First-principles data

crystal; symmetry; system; functional; remark; result; experiment
HfPdSi; P-62m; -; GGA-PBEsol; -; "electronic density of states near the Fermi level (within about 0.2 eV) 0.379 states/eV per atom; Hill-averaged shear modulus GH 85.39 GPa; VRH Young's modulus 221.7 GPa; ΔE (vs. Pnma phase) 47.93 meV per atom; ν_VRH 0.298; longitudinal acoustic velocity (polycrystalline average) 5.206 km/s"; -
AlGa₃TiO₈; Cm, monoclinic; -; GGA-PBEsol; -; average volume per atom 10.9 Å³/atom; -
GeSi₂; Imma, orthorhombic; at 2 GPa; r²SCAN; -; theoretical bandgap energy 0.62 eV; -
HfAuCu₄; F-43m, cubic; -; HSE06; without LO-TO splitting; highest-frequency Γ mode without LO–TO splitting 326 cm⁻¹; -
ordered Cd₀.₅Hg₀.₂₅Zn₀.₂₅Se₀.₇₅S₀.₂₅; Pmm2, orthorhombic; +2.4% biaxial strain in the (001) plane, other dimensions held; M06-SX; -; theoretical direct gap Eg,dir 1.191 eV; -
W₂RhNi; Pmm2, orthorhombic; -; r²SCAN; -; "mass density 15.79 g/cm3; nearest-neighbor distance averaged over all atoms 2.660 Å; a-axis lattice constant 2.701 Å; unit-cell edge length b 4.338 Å; cell parameter along the c axis 4.749 Å; avg. NN distance at the Rh site (12 neighbors) 2.703 Å"; -
ordered Hf₀.₇₅Ti₀.₂₅P; P3m1, trigonal; at 5 GPa; HSE06; -; electronic density of states near the Fermi level (within about 0.2 eV) 0.197 states/eV per atom; -
K₂PtF₆; Fm-3m, cubic; -; PET-MAD-S 1.6 (machine-learned potential); -; average volume per atom 15.5 Å³/atom; K2PtF6 (P-3m1): volume 14.81 Å³/atom (diffraction)
BeLiVO₄; I-4, tetragonal; +1.5% biaxial strain in the (100) plane; DD-RSH-CAM; -; theoretical bandgap energy 7.49 eV; -
Y₃PSe₂; P-3m1, trigonal; -; vdW-DF3-opt2; -; average volume per atom 23.1 Å³/atom; -
Ir₂Ga₃; P-3m1, trigonal; -; GGA-PBEsol; -; average volume per atom 15.6 Å³/atom; -
ordered Ba₂Si₀.₅Ge₀.₅S₂Se₂; Pm, monoclinic; -; PET-OMat-S (machine-learned potential); -; average volume per atom 30.2 Å³/atom; -